First-principles data

| crystal | symmetry | case | theory | remark | calculated smallest valence-to-conduction band gap at the same k-point [eV] | experiment |
|---|---|---|---|---|---|---|
| MgBe2As2 | P-3m1, #164 | - | GGA-PBEsol | - | 2.412 | - |
| Y2TaNbO8 | P2, #3 | at 4 GPa | GLLB-SC | - | 6.291 | - |
| KYS2 | R-3m, #166 | [1-100] axis strained uniaxially by +3% | HSE06@PBE | - | 4.162 | - |
| B4SbP3 | P-43m | +2% biaxial strain in the (110) plane | GLLB-SC | - | 1.149 | - |
| InGaSSe | R3m, #160 | +1.6% isotropic strain within the (0001) plane | PBEsol+D3(BJ) | - | 0.375 | - |
| theta-Al2O3 | C2/m | -1.6% uniaxial strain along [010] | HSE06@PBE | - | 7.136 | unstrained Al2O3 (α (corundum), R-3c): band gap 9.0 eV (approximate value) |
| Cs2SiP2 | Ibam, #72 | - | r²SCAN | - | 1.911 | - |
| MoSSe | P-6m2 | - | PBE+D3(BJ) | - | 1.423 | - |
| GeSi2N4 | Imma, #74 | - | PBE0@PBE | - | 3.861 | - |
| In2GaAlO6 | P-6m2, #187 | - | PBE0@PBE | - | 4.175 | - |
| WSnS4 | P-6m2, #187 | - | HSE | doubtful: the step to a band edge, which was taken from another method's bands, may not hold here | 1.717 | - |
| SnGeO4 | Cmmm, #65 | [010] axis strained uniaxially by +1.5% | GW (G₀W₀@PBE) | - | 1.898 | - |
| Ga2ScN3 | P63mc, #186 | [11-20] axis strained uniaxially by +2.4% | HSE | - | 3.089 | - |
| pyrochlore Y2Ge2O7 | Fd-3m | +1.2% uniaxial strain along [111] | GGA-PBE | - | 3.120 | - |
| Pb2OS | P-4m2, #115 | - | r²SCAN+rVV10 | - | 0.735 | - |
| SnSi5C6 | Pm, #6 | biaxially strained by +1.5% in the (001) plane, cell otherwise fixed | GGA-PBEsol | - | 1.185 | - |
| α-Cs3Sb2Cl9 | P321, #150 | -2.25% isotropic strain within the (11-20) plane | PBE0@PBE | - | 3.823 | unstrained Cs3Sb2Cl9 (orthorhombic beta phase, Pnma): optical gap 2.98 eV (UV-vis diffuse reflectance) |
| antifluorite Li2Se | - | biaxially strained by +1.5% in the (110) plane, cell otherwise fixed | GGA-PBE | - | 3.228 | - |
| wurtzite ZnO | - | [0001] axis strained uniaxially by +1.2% | HSEsol | - | 2.273 | unstrained ZnO (P63mc): band gap 3.37 eV (powder, 10 K, photoluminescence) |
| Li4ZrS3O | Cmc21, #36 | [100] axis strained uniaxially by -0.8% | HSE06@PBE | - | 3.883 | - |
| ScCl3 | R-3, #148 | +4.5% isotropic strain within the (0001) plane | DFT-LDA | - | 3.646 | - |
| InTe | C2/m, #12 | - | PBEsol+D3(BJ) | doubtful: the gap is so narrow that the bands may be crossed or inverted | 0.169 | InTe (I4/mcm): band gap 0.22 eV (polycrystal, optical absorption) |
| Mg4H7F | Amm2, #38 | [010] axis strained uniaxially by -0.5% | DFT-LDA | - | 4.416 | - |
| β-Hg2MoO4 | - | [001] axis strained uniaxially by +0.8% | HSE06@PBE | - | 2.921 | - |